[PBEsol] EuReSbBi (space group I4/mmm, No. 139): highest spin moment of any atom = 6.489 Bohr magnetons
[HSE06] CdNi2O4 (space group Fd-3m, No. 227), ferromagnetic order: highest spin moment of any atom = 1.150 Bohr magnetons
[PBE+U] In6Cr2SnO8 (space group Immm, No. 71): highest spin moment of any atom = 3.710 Bohr magnetons
[PBE+U] Gd12Fe6Sn (space group Im-3, No. 204): highest spin moment of any atom = 7.060 Bohr magnetons
[PBE+U] EuZnS2 (space group Pnma, No. 62): highest spin moment of any atom = 6.730 Bohr magnetons
[PW91] MnTiO3-I: highest spin moment of any atom = 4.213 Bohr magnetons; vs measured: ordered moment = 4.529 μB (for Mn, 5 K, neutron powder diffraction)
[r²SCAN] Li2V3SbO8 (space group R-3m, No. 166): highest spin moment of any atom = 1.830 Bohr magnetons
[PBE+U] ilmenite-type MnGeO3 (space group R-3, No. 148): highest spin moment of any atom = 4.591 Bohr magnetons; vs measured: ordered moment = 4.6 μB (for Mn, 4.2 K, time-of-flight neutron powder diffraction)
[r²SCAN] Co2RhNiP2 (space group P-62m, No. 189), under uniaxial strain of -1% in the [0001] direction: highest spin moment of any atom = 0.912 Bohr magnetons
[PBE+U] Cs2K2Co2O5 (space group P21/c): highest spin moment of any atom = 2.840 Bohr magnetons
[PBE0] ilmenite-type SnMnO3: highest spin moment of any atom = 4.563 Bohr magnetons
[WC] MgMnTe2 (space group Cm, No. 8): highest spin moment of any atom = 4.028 Bohr magnetons
[PBE+U] Na2CoTi3O8 (space group R3): highest spin moment of any atom = 2.660 Bohr magnetons
[LDA+U] ZnMnO2 (space group C2/m, No. 12): highest spin moment of any atom = 4.463 Bohr magnetons
[r²SCAN] Li2Fe3BiO8 (space group R-3m, No. 166): highest spin moment of any atom = 4.140 Bohr magnetons
[PBEsol] Ruddlesden–Popper Sr2FeO3F: highest spin moment of any atom = 3.287 Bohr magnetons